Calculated properties

CsCl-type cesium iodide (Pm-3m, no. 221) by PBE0 -> calculated energy band gap 5.40 eV; vs observed: band gap 6.14 eV (at 9 K, by three-photon spectroscopy, on a single crystal)
monoclinic lanthanum vanadate by HSEsol -> calculated energy band gap 5.29 eV; vs observed: band gap 3.5 eV (monoclinic monazite, powder)
Lu7CsSe11 (Cmce, no. 64) by MS2 -> calculated energy band gap 1.67 eV
antimony arsenide (R3m, no. 160) by HSE06 hybrid DFT -> calculated energy band gap 0.00 eV; vs observed: band gap 0 eV (metallic, no gap)
bytízite (Cu3SbSe3) by r2SCAN-L -> calculated energy band gap 0.64 eV; vs observed: band gap 0.95 eV (powder, 295 K, optical absorption edge)
Ba6SbB3S12 (P21/c, no. 14) by HSE06 hybrid DFT -> calculated energy band gap 3.41 eV
ferroelectric lithium tantalate by vdW-DF2 -> calculated energy band gap 3.65 eV; vs observed: band gap 4.7 eV
indium(III) phosphide, on the r2SCAN+rVV10 structure by r2SCAN0 -> calculated energy band gap 2.27 eV; vs observed: band gap 1.34 eV (zinc blende, 300 K)
BiPdGd (F-43m, no. 216) by HSEsol -> calculated energy band gap 0.35 eV; vs observed: band gap 0.08 eV (polycrystal, Arrhenius slope of high-temperature resistivity)
SmNaP2S6 (P21/c, no. 14) by AM05 (remark: 4f levels left out) -> calculated energy band gap 2.77 eV
rock-salt calcium selenide (Fm-3m, no. 225) by AM05 -> calculated energy band gap 1.94 eV; vs observed: band gap 3.85 eV (NaCl type, single crystal, 2 K, indirect, X conduction band to Gamma valence band)
cesium hexaiodostannate double perovskite by PBE0 -> calculated energy band gap 1.84 eV